PbCdSSe [P3m1, no. 156], uniaxial strain ∥ [11-20]: -1%; r2SCAN; cell volume per atom 24.9 Å^3/atom
ordered SnS$_{0.5}$Se$_{1.5}$ [P-3m1, no. 164]; PBE (remark: doubtful); DOS near E$_F$ (about ±0.4 eV) 0.397 states/eV per atom
Pt$_3$Pd$_5$Si$_8$ [Pm, no. 6], sheared by +2.4% between the [001] and [010] axes; r2SCAN; DOS near E$_F$ (about ±0.4 eV) 0.244 states/eV per atom; strain-induced change in total energy 2.320 meV per atom; shear stress 2.099 GPa
GeSiO4 [Cmmm], at 6 GPa; SCAN; direction-averaged hole mass m$_h$ (harmonic mean) 1.278 m_e
ZnGeN$_2$ [R3m, no. 160], with the lattice vectors of ZnSiN$_2$; r2SCAN+rVV10 (remark: doubtful: so small a gap may close between the k-points); theoretical VBM–CBM gap 0.02 eV [expt.: unstrained ZnGeN2 (beta-NaFeO2-type orthorhombic, Pna21): band gap = 3.4 eV (powder, UV-vis diffuse reflectance)]
rhombohedral BiFeO3 [R3c], +0.75% biaxial strain in the (0001) plane; PBEsol; lattice constant a 5.587 angstrom; cell parameter along the c axis 13.55 angstrom; mass per unit volume 8.512 g/cm³; mean nearest-neighbor separation 2.015 angstrom; minimum first-shell coordination distance d$_{min}$ of O 1.942 angstrom; longest O bond length in the first coordination shell 2.454 angstrom [expt.: unstrained BiFeO3 (rhombohedral R3c): density = 8.33 g/cm³ (powder, X-ray density, XRD Rietveld); unstrained BiFeO3 (rhombohedrally distorted perovskite, R3c): a = 5.578, c = 13.868 Å (hexagonal setting)]
ordered Mg$_{0.5}$Cd$_{0.5}$Te [R3m, no. 160], biaxially strained by +0.75% in the (0001) plane; HSE06; theoretical lowest direct bandgap 2.147 eV
HfTiO4 [I-4m2]; PBEsol; direction-averaged hole mass m$_h$ (harmonic mean) 2.435 m_e
PbSi5Ge6 [P3m1]; PBE; cell volume per atom 23.5 Å^3/atom
Ti2Ag [I4/mmm], at 1.5 GPa; PBE; cell volume per atom 17.1 Å^3/atom
In$_6$GaSb$_7$ [R3m, no. 160], +1.6% biaxial (0001) strain at constant perpendicular cell length; revPBE (remark: doubtful); DOS near E$_F$ (about ±0.4 eV) 0.051 states/eV per atom
LiNiInF$_6$ [P-31c, no. 163]; PBE+U; ΔH$_f$ -2.74 eV/atom
ordered PbS$_{0.75}$Se$_{0.25}$ [Cmmm, no. 65], biaxially strained by +1.5% in the (001) plane; PET-OMat-S (machine-learned potential); softest optical mode frequency at q = 0 (negative if unstable) -49.19 cm⁻¹
cubic perovskite YAlO$_3$, at p = 5 GPa; r2SCAN; theoretical VBM–CBM gap 3.45 eV
Ni4GeSi3 [Pm], +1.6% uniaxial strain along [001]; PBE; longest Si bond length in the first coordination shell 2.739 angstrom; average lateral strain -0.548 %
BaAg$_2$ZrTe$_4$ [Cmm2, no. 35]; vdW-DF-C09; theoretical VBM–CBM gap 0.85 eV
W2GeSi3 [Cmmm], -3% uniaxial strain along [100]; PBE; DOS near E$_F$ (about ±0.4 eV) 0.178 states/eV per atom
ordered AlP$_{0.5}$As$_{0.5}$ [P3m1, no. 156]; PBEsol+D4; ε$_∞$ (isotropic average) 8.894; isotropically averaged refractive index n(λ → ∞) 2.982; birefringence n$_∥$ − n$_⊥$ relative to the optic axis -0.001
BaCaZr$_2$O$_6$ [Fm-3m, no. 225]; HSE03; theoretical lowest direct bandgap 4.526 eV
ordered Sc$_{0.5}$Ga$_{0.5}$N [R-3m, no. 166]; PBE; ΔH$_f$ -0.91 eV/atom
ordered InSb$_{0.6}$As$_{0.4}$ [I-4m2, no. 119], biaxially strained by -2.25% in the (001) plane; PET-OMat-S (machine-learned potential); strain-induced change in total energy 6.224 meV per atom; average in-plane normal stress (+ tensile, − compressive) -1.302 GPa
Na$_3$VAs$_2$Cl$_2$ [Fmm2, no. 42]; GW (G0W0 from PBE); theoretical lowest direct bandgap 2.099 eV
PdNi$_3$Si$_4$ [Pm, no. 6]; SevenNet-l3i5 (machine-learned potential); cell volume per atom 12.9 Å^3/atom
In$_2$PbGeI$_2$, free-standing 2D crystal; PBE; ΔH$_f$ -0.22 eV/atom